{"formula": "InAlO3", "sg": "P63/mmc", "case": "+1% biaxial strain in the (0001) plane", "xc": "HSE06@PBE", "calculated min. direct gap [eV]": 4.236}
{"formula": "Zr3Ag", "sg": "Pm-3m", "xc": "r²SCAN", "V/N [Å^3/atom]": 21.3, "expt.": "Zr3Ag (P4/mmm): volume 20.78 Å³/atom (diffraction)"}
{"formula": "Al3PAs2", "sg": "P3m1", "case": "+1% biaxial strain in the (0001) plane", "xc": "r²SCAN", "V/N [Å^3/atom]": 22.5}
{"formula": "HfTiO4", "sg": "I41md", "case": "+1.5% biaxial strain in the (001) plane", "xc": "LDA", "CBM effective mass [m_e]": 1.14}
{"formula": "Na2WTlF6", "sg": "Fm-3m", "xc": "PET-MAD-S 1.6 (machine-learned potential)", "remark": "without LO-TO splitting", "top zone-centre optical mode [1/cm]": 467}
{"formula": "Pd2Ni2SiGe3", "sg": "Pm", "case": "-1% biaxial strain in the (001) plane", "xc": "GGA-PBEsol", "mean density of states in a window of roughly ±0.2 eV centred on EF [states/eV per atom]": 0.298, "total energy per atom referenced to zero strain [meV/atom]": 2.045, "⟨σ∥⟩ (tension positive) [GPa]": -2.220}
{"formula": "W7Nb", "sg": "C2/m", "xc": "GFN1-xTB (tight binding)", "V/N [Å^3/atom]": 16.7}
{"formula": "Bi2Sb2S3Te3", "sg": "Cm", "xc": "HSE06@PBE", "calculated band gap Eg [eV]": 0.38}
{"formula": "ZrTa2C3", "sg": "C2/c", "xc": "r²SCAN", "density [g cm⁻³]": 11.57, "⟨dNN⟩ [Å]": 2.244, "unit-cell parameter a [Å]": 5.565, "lattice parameter b [Å]": 9.627, "lattice constant c [Å]": 5.558, "conventional unit cell angle β [°]": 109.5}
{"formula": "GaAlBi2", "sg": "P-4m2", "xc": "MACE-MPA-0 (machine-learned potential)", "remark": "without LO-TO splitting", "top zone-centre optical mode [1/cm]": 253}
{"formula": "natrite (Na2CO3)", "xc": "r²SCAN", "remark": "without LO-TO splitting", "top zone-centre optical mode [1/cm]": 1458, "expt.": "Na2CO3 (C2/m): highest zone-centre phonon 1425 cm⁻¹ (film, 80 K, infrared absorption)"}
{"formula": "NbWSi4", "sg": "P21/m", "case": "-1.2% biaxial strain in the (001) plane", "xc": "GGA-PBEsol", "V/N [Å^3/atom]": 13.6}